Simulation summary

PET-MAD-S 1.6+D3(BJ) (machine-learned potential) run on Rb3HCl2 in P-3m1 finished: elastic tensor component C44 = 13.77 GPa, Poisson's ratio (Voigt–Reuss–Hill average) = 0.256, polycrystalline longitudinal sound velocity = 3.059 km s⁻¹, speed of sound (shear waves, polycrystal) = 1.752 km s⁻¹, Debye temperature (elastic) = 181.8 K
GFN1-xTB (tight binding) run on TiSi3C4 in P3m1, #156, +2.4% uniaxial strain along [0001], other dimensions held finished: energy relative to the unstrained structure = 6.604 meV per atom, longitudinal stress in uniaxial tension (+) or compression (−) = 7.679 GPa
r2SCAN meta-GGA run on LuRb2SbTe4 in P2/m, #10 finished: crystal density = 5.476 g/cm^3, nearest-neighbor distance averaged over all atoms = 3.213 angstrom, lattice parameter a = 7.810 angstrom, b = 4.478 angstrom, unit cell dimension c = 8.859 angstrom, β (conventional cell) = 106.8 deg
BEEF-vdW run on Mg2ScNbO6 in Fm-3m finished: calculated minimum direct band gap = 1.047 eV
r2SCAN+SOC run on RuPb2 in I4/mcm finished: formation energy = 0.3 eV atom⁻¹
r2SCAN meta-GGA run on AuPt2Hf in I4/mmm, #139, +1% biaxial strain in the (001) plane, other dimensions held (remark: without LO-TO splitting) finished: highest Γ-point phonon frequency = 140 cm-1
DFT (PBEsol) run on NbTi2HfN4 in Pmm2, #25, on the lattice of HfZr2NbN4 finished: ρ(300 K) = 55 μΩ cm
DFT (PBEsol) run on Al3BNP3 in Cm, #8 finished: formation energy = -0.4 eV atom⁻¹
r2SCAN+SOC run on Mo2GeSi3 in P4mm, #99 finished: density of states within about 0.2 eV of the Fermi energy = 0.074 states/eV per atom
r2SCAN meta-GGA run on Sc2CaSnO6 in R3 finished: crystal density = 4.604 g/cm^3, nearest-neighbor distance averaged over all atoms = 2.074 angstrom, lattice parameter a = 5.447 angstrom, unit cell dimension c = 14.52 angstrom, Ca-site bond length averaged over the 6 nearest neighbours = 2.364 angstrom
r2SCAN+rVV10 run on PtScC2 in P4/nmm, #129 finished: density of states within about 0.2 eV of the Fermi energy = 0.263 states/eV per atom
DFT (PBEsol) run on LaLu2In in P4/mmm finished: lowest zone-centre optic mode frequency (negative when imaginary) = 70.11 cm-1
LDA+U run on Mo2SrO4 in I41/amd, #141 finished: magnetization M = 0.0 μB/atom
DD-r2SCANH run on wolframite-type WMgO4, +0.8% biaxial strain in the (001) plane finished: calculated minimum direct band gap = 5.922 eV; vs expt.: unstrained WMgO4 (P2/c): band gap 4.95 eV (77 K, excitation threshold of thermally stimulated luminescence)
SevenNet-l3i5 (machine-learned potential) run on Na2HPS4 in Cm, #8 (remark: doubtful: it relaxed to a cell whose proportions differ from the given one's by over 8%) finished: bulk modulus = 11 GPa
r2SCAN meta-GGA run on SrAuSb in P-6m2 finished: lattice parameter a = 4.708 angstrom, unit cell dimension c = 13.29 angstrom, crystal density = 7.937 g/cm^3, nearest-neighbor distance averaged over all atoms = 2.971 angstrom, shortest center-to-vertex distance in the Au coordination polyhedron = 2.718 angstrom, first-shell Au bond distance (max.) = 2.721 angstrom